Simulation summary

We ran r2SCAN+SOC on Zr4CO3 in P2/m, #10 (fixed Zr4CN3 cell) and found that its electronic density of states near the Fermi level (within about 0.2 eV) is 0.340 states/eV per atom.

We ran r2SCAN meta-GGA on cadmium monoxide in P63/m, #176 and found that its mean atomic volume is 20 Å³/atom. As measured, CdO (Fm-3m) has a volume of 12.94 Å³/atom (diffraction).

When Ba3MoO6 in C2/m, #12 is calculated with AK13, the hole conductivity effective mass (directional harmonic mean) is 2.205 m₀.

We ran r2SCAN meta-GGA on Na3InP2 in Ibam, #72 (-3% (001) biaxial strain) and found that its mean atomic volume is 24 Å³/atom. Experimentally, unstrained Na3InP2 (P21/c) has a volume of 22.15 Å³/atom (diffraction).